Formula & Symmetry & Case & Theory & Remark & Result & expt. \\
\hline
YMnB₄ & Pbam & - & PBEsol & - & near-Fermi-level density of states (DOS, window half-width ≈ 0.4 eV) 0.316 states/eV per atom; spin polarization ratio near the Fermi energy 4.66 %; maximum local spin moment 0.923 Bohr magnetons & - \\
ScGa3Al3N7 & Cm & Cd substituting for Al (site 2 of 3), 1 in 9 & r2SCAN & - & unit cell dimension a 10.59 Å; lattice parameter b 3.206 Å; length of lattice vector c 9.610 Å; avg. dopant–NN distance (4 neighbors) 2.195 Å; relative change in volume per atom 2.174 % & - \\
CaPdPtGe₂ & I4̄m2 & substitutional Co on the Pd site (CoPd), substitution level 1/5 & r2SCAN & - & substitutional energy 0.71 eV & - \\
Sc₃Zn₄Si₂ & P31m & substitutional Ge on the Si site (GeSi), substitution level 1/6 & r2SCAN+SOC & - & substitutional energy -0.09 eV & - \\
Sc₄CP₂(100) surface & Pbam & slab thickness = 12.9 Å & HSEsol & doubtful: it includes the strain energy of another functional's geometry & E_surf 1.80 J/m2 & - \\
Ca₂AgIn₈ & P4/mmm & neutral In self-interstitial (Inᵢ), pure-element reservoirs, 44-atom supercell & vdW-DF3-opt1 & doubtful: it includes the strain energy of another functional's geometry & formation energy 0.31 eV & - \\
SrTe(101̄0) surface & P6₃/mmc & slab thickness = 4.0 Å & HISS+SOC & - & theoretical minimum vertical band gap 2.595 eV & bulk SrTe (Fm-3m): smallest direct gap = 3.6 eV (optical spectroscopy) \\
MgCdZn₂Se₄ & Cm & substitutional P on the Se site (PSe) (next to 1 Cd, 1 Mg and 2 Zn), substitution level 1/16 & r2SCAN & - & substitutional energy 2.50 eV & - \\
V2Pt & Fmmm & - & MGGAC & - & near-Fermi-level density of states (DOS, window half-width ≈ 0.2 eV) 1.130 states/eV per atom; average Fermi velocity 2.973 10⁵ m/s & - \\
ZrMoN & P4/nmm & (110) surface, 9.0 Å film & r2SCAN & - & near-Fermi-level density of states (DOS, window half-width ≈ 0.2 eV) 0.385 states/eV per atom & - \\
MoNiB2 & P21/m & neutral C interstitial, 32-atom cell, from the pure elements & optB88-vdW & doubtful: it includes the strain energy of another functional's geometry & formation energy 3.58 eV & - \\
PtPd6Ag & P4/mmm & Cu substituting for Pt, 1 in 4 & PBEsol & - & near-Fermi-level density of states (DOS, window half-width ≈ 0.4 eV) 1.397 states/eV per atom & - \\
CoNiCu₃(112̄0) surface & R3m & slab thickness = 5.0 Å & SOGGA & - & net magnetization 0.43 μ_B/atom & - \\
Ba₄H₄Se₄I₃Br & Cm & - & r2SCAN & - & volumetric mass density 3.973 g cm⁻³; mean NN distance 2.383 Å; unit cell dimension a 23.57 Å; lattice parameter b 5.455 Å; length of lattice vector c 9.416 Å; lattice angle β of the conventional cell 113.4 ° & - \\
Hf2TiS4Se2 & P-3m1 & Cl substituting for S (next to 3 Ti), 25% Cl & rev-vdW-DF2 & - & cell spin magnetic moment 0.981 Bohr magnetons; maximum local spin moment 0.805 Bohr magnetons & - \\
InGeTe3 & P-31m & - & vdW-DF3-opt1 & - & ΔE_f -0.17 eV per atom & - \\